DFT results

compound & symmetry & case & measured & theory & remark & mean atomic volume [Å³/atom] \\
\hline
NaMoCl6 & R-3 & - & - & r2SCAN & - & 25 \\
Mg$_{3}$CaPAsI$_{2}$ & Pm & - & - & PBEsol & - & 25 \\
Sc6P3TeSe2 & C2/m & - & - & r2SCAN & - & 20 \\
SnGeO$_{2}$ & P4/nmm & ε_[100] = +1%, uniaxial & - & r2SCAN+rVV10 & - & 15 \\
L11 PtCu & R-3m & at 9 GPa & - & TPSS & - & 13 \\
ZrHfS$_{2}$Te$_{2}$ & Cm & - & - & r2SCAN+D3(BJ) & - & 27 \\
Cd$_{2}$HgSTe$_{2}$ & Cm & - & - & SCAN+rVV10 & - & 31 \\
PdBaP & P6$_{3}$/mmc & - & - & PBEsol & - & 23 \\
chalcopyrite CuBSe$_{2}$ & - & ε_[110] = -1.5%, uniaxial & - & PBEsol & - & 16 \\
AuPd$_{2}$RhMg$_{4}$ & R$\bar{3}$m & ε_[0001] = +2%, uniaxial & - & r2SCAN+SOC & - & 16 \\
In2SbAs & P4/mmm & - & - & LDA & - & 25 \\
SrBaF$_{2}$ & C2/m & - & - & BLYP & - & 29 \\
Mo2PtRh & Pmm2 & - & - & PBEsol & - & 15 \\
ZnSn$_{2}$HgSe$_{4}$ & C2/m & - & - & SOGGA & - & 23 \\
AsOF & P$\bar{1}$ & 8 GPa & - & HSE06+D3 & - & 12 \\
bulk Janus 3R-MoSSe & - & 4 GPa & - & GFN1-xTB (tight binding) & doubtful: it relaxed to a cell whose proportions differ from the given one's by over 8% & 18 \\
ZnMgO$_{2}$ & Cmmm & ε$_{biax}$ = +0.5% in the (001) plane & - & WC & - & 13 \\
V7Cr & I4/mmm & -1.5% biaxial strain in the (001) plane & - & r2SCAN-L & - & 13 \\
Cu2CdSnS2Te2 & C2 & - & - & r2SCAN & - & 25 \\
Mg$_{4}$CdS$_{4}$Se & R3m & - & - & PET-MAD-S 1.6 (machine-learned potential) & - & 24 \\
CuGeBiTe & R3m & - & - & PBEsol & - & 28 \\
AuTiZr & I4mm & - & - & EAM (force field) & doubtful: it relaxed to a cell whose proportions differ from the given one's by over 8% & 20 \\
Al$_{5}$P$_{2}$AsBi$_{2}$ & I$\bar{4}$m2 & - & - & mBEEF & - & 25 \\
NiHg & Pm$\bar{3}$m & ε$_{biax}$ = -1.5% in the (001) plane & unstrained NiHg (P4/mmm): volume 13.98 Å³/atom (diffraction) & PET-MAD-S 1.6 (machine-learned potential) & - & 15 \\
NiCuW$_{2}$ & Pmm2 & - & - & HSE06 & - & 13 \\
Zn$_{2}$CdMg$_{2}$S$_{5}$ & I$\bar{4}$m2 & ε$_{biax}$ = +3% in the (001) plane & - & PET-MAD-S 1.6+D3(BJ) (machine-learned potential) & - & 22 \\
InY$_{3}$S$_{6}$ & R3 & - & - & PBEsol & - & 24 \\
NiLaGe & P4/nmm & - & - & r2SCAN+rVV10 & - & 21 \\
Nb$_{2}$Ti & I4/mmm & - & - & PBEsol & doubtful: it relaxed to a cell whose proportions differ from the given one's by over 8% & 17 \\
SnZrSSe$_{3}$ & Cm & - & - & PET-OMat-S+D3(BJ) (machine-learned potential) & - & 25 \\
Zn$_{3}$CdTe$_{4}$ & R3m & ε_[11$\bar{2}$0] = +1.5%, uniaxial & - & SevenNet-l3i5 (machine-learned potential) & - & 31 \\
aluminum monotelluride & R$\bar{3}$m & ε$_{biax}$ = +1.5% in the (0001) plane & - & r2SCAN+D3(BJ) & - & 32 \\